DFT results

Within HSE, K2TlI [R-3m] is found to have a calculated energy gap of 0.00 eV.

Within HSE, bismuth scandate (BiScO3) [C2/c, No. 15] is found to have a calculated energy gap of 3.89 eV.

Within r²SCAN, Sc2MnGa6 [Fm-3m, No. 225] is found to have an enthalpy of formation of -0.45 eV atom⁻¹.

Within r²SCAN, Na2(BF4)F [I-42m, No. 121] is found to have a theoretical density of 2.42 g/cc, an energy relative to competing phases of 228 meV atom⁻¹ and a crystal binding energy relative to isolated atoms of 4.49 eV atom⁻¹.

sodium thiophosphate (Na3PS4) [P-43m, No. 215] was studied in r2SCAN+rVV10, where its enthalpy of formation equals -0.97 eV atom⁻¹.

ThPaSb [P4/nmm, No. 129] was studied in GGA-PBE, where its theoretical density equals 11.31 g/cc, its energy relative to competing phases equals 119 meV atom⁻¹, its crystal binding energy relative to isolated atoms equals 5.80 eV atom⁻¹ and its Fermi-level density of states equals 1.82 per eV per atom.

BaFe2Se3 [Amm2] was studied in r²SCAN, where its atomic volume equals 25.4 Å³ per atom. When BaFe2Se3 (Pnma) is measured, the volume is 24.50 Å³/atom (5 K, diffraction).

La7Ir3 [P6_3mc, No. 186] was studied in r²SCAN, where its atomic volume equals 29.6 Å³ per atom.